First-principles data

TaRu2Al intermetallic (space group P4/mmm, no. 123) by PET-OMAD-S (machine-learned potential) -> elastic constant C44 114.6 GPa, Poisson's ratio (Hill average) 0.271, longitudinal speed of sound in a polycrystal 5.808 km/s, transverse speed of sound in a polycrystal 3.257 km/s, elastic Debye temperature 444.1 K
GaAl6BAs8 (space group P3m1, no. 156) by DFT (PBEsol) -> elastic constant C44 32.53 GPa, highest zone-centre vibration of the computed cell 603.8 cm⁻¹
face-centered cubic Co by DFT (PBE) -> elastic constant C44 150.3 GPa, largest spin moment on one atom 1.707 μB, Poisson's ratio (Hill average) 0.294, longitudinal speed of sound in a polycrystal 6.333 km/s, transverse speed of sound in a polycrystal 3.422 km/s, elastic Debye temperature 512.9 K [measured: C44 92 GPa (298 K), Poisson's ratio 0.337 (β (fcc), 298 K), Debye temperature 410 K (cubic); Co (P63/mmc): longitudinal speed of sound 5.88 km/s (293 K); Co (cubic close-packed (fcc), nanocrystalline, Fm-3m): ordered moment 1.8 μB (film, 21.6 nm, for Co, 300 K, SQUID magnetometry); Co (hcp, P63/mmc): transverse speed of sound 3.037 km/s (polycrystal)]
RhCu intermetallic (space group P-6m2, no. 187) by SevenNet-0 (machine-learned potential) -> elastic constant C44 52.82 GPa, Poisson's ratio (Hill average) 0.370, longitudinal speed of sound in a polycrystal 5.122 km/s, transverse speed of sound in a polycrystal 2.329 km/s, elastic Debye temperature 329.3 K
CdSrSbF (space group P4/nmm, no. 129) by PET-MAD-S 1.6 (machine-learned potential) -> elastic constant C44 25.41 GPa
ordered Cd0.5Hg0.5Se0.25Te0.75 (space group P3m1, no. 156) by PET-OMat-S (machine-learned potential) -> elastic constant C44 11.23 GPa, Poisson's ratio (Hill average) 0.335, longitudinal speed of sound in a polycrystal 2.855 km/s, transverse speed of sound in a polycrystal 1.423 km/s, elastic Debye temperature 145.2 K
CsMgBr3 (cesium magnesium bromide) (space group R-3m, no. 166) by SevenNet-0 (machine-learned potential) -> elastic constant C44 5.55 GPa, highest zone-centre vibration of the computed cell 253.7 cm⁻¹, Poisson's ratio (Hill average) 0.301, longitudinal speed of sound in a polycrystal 2.576 km/s, transverse speed of sound in a polycrystal 1.374 km/s, elastic Debye temperature 141.2 K
Y2CoAgSb2 (yttrium cobalt silver antimonide) (space group R3m, no. 160) by MACE-MPA-0 (machine-learned potential) -> elastic constant C44 38.70 GPa, Poisson's ratio (Hill average) 0.300
HfTi2CN2 (space group I4/mmm, no. 139) by MACE-MPA-0 (machine-learned potential) -> elastic constant C44 155.1 GPa, Poisson's ratio (Hill average) 0.226, longitudinal speed of sound in a polycrystal 7.891 km/s, transverse speed of sound in a polycrystal 4.697 km/s, elastic Debye temperature 705.3 K
Zn2PBr (space group R3m, no. 160) by PET-OMAD-S+D3(BJ) (machine-learned potential) -> elastic constant C44 8.70 GPa, Poisson's ratio (Hill average) 0.321
ordered InP0.2As0.8 (space group R3m, no. 160) by PET-MAD-S 1.6 (machine-learned potential) -> elastic constant C44 21.40 GPa, Poisson's ratio (Hill average) 0.311, Vickers hardness (empirical estimate) 3.734 GPa, longitudinal speed of sound in a polycrystal 4.092 km/s, transverse speed of sound in a polycrystal 2.141 km/s, elastic Debye temperature 235.2 K
BiTlSeTe (space group R3m, no. 160) by SevenNet-l3i5 (machine-learned potential) -> elastic constant C44 15.89 GPa
Nb2CO (space group R-3m) by MACE-MPA-0 (machine-learned potential) -> elastic constant C44 27.72 GPa
ordered In0.25Ga0.75Te0.5Se0.5 (space group P3m1, no. 156) by PET-OMat-S+D3(BJ) (machine-learned potential) -> elastic constant C44 10.99 GPa, Poisson's ratio (Hill average) 0.252
NbVO4 (niobium vanadium oxide) (space group I41md, no. 109) by MACE-MPA-0 (machine-learned potential) -> elastic constant C44 72.80 GPa, Poisson's ratio (Hill average) 0.325, longitudinal speed of sound in a polycrystal 7.793 km/s, transverse speed of sound in a polycrystal 3.968 km/s, elastic Debye temperature 584.0 K
MnCoNi (space group P3m1) by MEAM (force field) -> elastic constant C44 58.82 GPa, Poisson's ratio (Hill average) 0.330, longitudinal speed of sound in a polycrystal 5.722 km/s, transverse speed of sound in a polycrystal 2.881 km/s, elastic Debye temperature 427.6 K